Compound, Space group, Case, experimental value, Theory, Volume [Å^3/atom]
ordered MgZr0.5Ti0.5O3, #146, +1% biaxial strain in the (11-20) plane, -, rigid-ion Morse (force field), 11.1
ScCl3, Pmmn, -, "ScCl3 (R-3): volume 26.11 Å³/atom (293 K, diffraction)", r2SCAN+D3(BJ), 25.1
ordered In0.375Ga0.125Al0.5Sb0.125As0.875, #6, +3.6% biaxial strain in the (100) plane, -, DFT (r2SCAN), 26.7
RhGa2Al6, #189, -, -, WC, 16.5
Ru2CoAl3, #123, -, -, DFT (PBEsol), 12.6
La4InSbSe2, #10, -, -, HISS, 31.8
In2STe2, P2/m, -, -, r2SCAN+D3(BJ), 28.3
Sn2ZnCdTe4, P3m1, -, -, r2SCAN+rVV10, 34.7
ordered Pb3Sn2Se2Te0.5S2.5, #6, -, -, PET-MAD-S 1.6 (machine-learned potential), 28.6
ordered PbSe0.5S0.5, #123, +1.5% biaxial strain in the (001) plane, -, TPSS, 28.8
C3H9Br2IS, C2/c, -, "volume 15.46 Å³/atom (293 K, diffraction)", PET-MAD-S 1.6 (machine-learned potential), 16.0
Sb2Te3, R-3c, +2% uniaxial strain along [1-100], "unstrained Sb2Te3 (R-3m): volume 31.97 Å³/atom (302 K, diffraction)", DFT (PBEsol), 34.7